Simulation summary

## cubic BeO in Pm-3n, no. 223, neutral O vacancy defect (Vac(O)), 48-atom supercell
PBEsol results
computed maximum gap around the Fermi energy: 3.420 eV
computed HOMO-LUMO energy gap ΔEHL: 3.420 eV
lab value: undoped BeO (P63mc): band gap 10.4 eV

## Tl3OAt in P63/mmc, neutral At vacancy, 30-atom cell
DD-r²SCANH results
computed maximum gap around the Fermi energy: 1.579 eV
largest single-site spin moment (m_max): 0.023 μB

## MgZn4S3Te2 in Cm
PBE0 results
computed maximum gap around the Fermi energy: 1.957 eV
computed HOMO-LUMO energy gap ΔEHL: 1.957 eV

## triclinic Ag2S2O7 in P-1, no. 2, Cu-on-Ag substitution (Cu(Ag)) (5-fold site), 1/8 substitution
rev-vdW-DF2 results
computed maximum gap around the Fermi energy: 1.502 eV
computed HOMO-LUMO energy gap ΔEHL: 1.502 eV

## rutile MgF2 in P42/mnm, no. 136, O-on-F substitution (O(F)), 6.25% O substitution
HISS results
computed maximum gap around the Fermi energy: 6.003 eV
computed HOMO-LUMO energy gap ΔEHL: 6.003 eV
total spin moment per cell: 1 μB
largest single-site spin moment (m_max): 0.811 μB
lab value: undoped MgF2 (P42/mnm): band gap 12.4 eV (reflectance)

## YScN2 in C2
EV93 results
computed maximum gap around the Fermi energy: 0.297 eV
computed HOMO-LUMO energy gap ΔEHL: 0.297 eV

## rhombohedral TlK2AsCl6 in R3, no. 146, Sr-on-K substitution (Sr(K)) (site 1 of 2), 1/6 substitution
DD-RSH-CAM results
remark: doubtful: the run may have ended in a false, metastable or unconverged electronic or spin state
computed maximum gap around the Fermi energy: 2.020 eV
computed HOMO-LUMO energy gap ΔEHL: 0.000 eV

## orthorhombic SnSrO3 in C2221, no. 20, neutral Sr vacancy defect (Vac(Sr)) (5-fold site), 40-atom supercell
HSE06 results
remark: doubtful
computed maximum gap around the Fermi energy: 2.297 eV
lab value: undoped SnSrO3 (Pnma): band gap 3.93 eV

## rhombohedral MnK2GeF6 in R-3, no. 148, Al-on-Ge substitution (Al(Ge)), 1/4 substitution
HSE06 results
computed maximum gap around the Fermi energy: 3.319 eV
largest single-site spin moment (m_max): 4.624 μB

## monoclinic NiC2N2S2 in C2/m, no. 12, neutral C interstitial (C(i)), 42-atom supercell
HSE06 results
computed maximum gap around the Fermi energy: 1.537 eV
computed HOMO-LUMO energy gap ΔEHL: 1.537 eV
total spin moment per cell: 10 μB
largest single-site spin moment (m_max): 1.568 μB
lab value: undoped NiC2N2S2 (C2/m): band gap 2.5 eV (powder, diffuse reflectance)

## LiSnBr3, sheet
HSE06 results
computed maximum gap around the Fermi energy: 3.621 eV
computed HOMO-LUMO energy gap ΔEHL: 3.621 eV

## ScZnCrO4 in Imma, F substituting for O (next to 2 Cr, 1 Sc and 1 Zn), 1 in 16
HSE06 results
computed maximum gap around the Fermi energy: 1.318 eV
computed HOMO-LUMO energy gap ΔEHL: 0.625 eV
total spin moment per cell: 1 μB
largest single-site spin moment (m_max): 3.135 μB

## rhombohedral SnPbS2 in R3m, no. 160, Sb-on-S substitution (Sb(S)) (6-fold site), 1/14 substitution
LDA results
computed maximum gap around the Fermi energy: 0.280 eV
computed HOMO-LUMO energy gap ΔEHL: 0.000 eV
lab value: undoped SnPbS2 (Pnma): optical gap 1.05 eV

## β-MoMgO4 in C2/m, no. 12, Ga-on-Mg substitution (Ga(Mg)) (site 2 of 2), 25% Ga substitution
rev-vdW-DF2 results
computed maximum gap around the Fermi energy: 3.280 eV
computed HOMO-LUMO energy gap ΔEHL: 0.000 eV
lab value: MoMgO4 (C2/m): optical gap 4.97 eV (the energy at which the edge's Urbach tails converge, from 100 to 500 K, by optical absorption, on a single crystal)

## Te2As2Se, neutral As vacancy defect (Vac(As)) in a sheet, 60-atom supercell
PBEsol results
computed maximum gap around the Fermi energy: 0.672 eV
computed HOMO-LUMO energy gap ΔEHL: 0.000 eV

## orthorhombic GaInPSb in Pmm2, no. 25
HSE06 results
computed maximum gap around the Fermi energy: 0.545 eV
computed HOMO-LUMO energy gap ΔEHL: 0.545 eV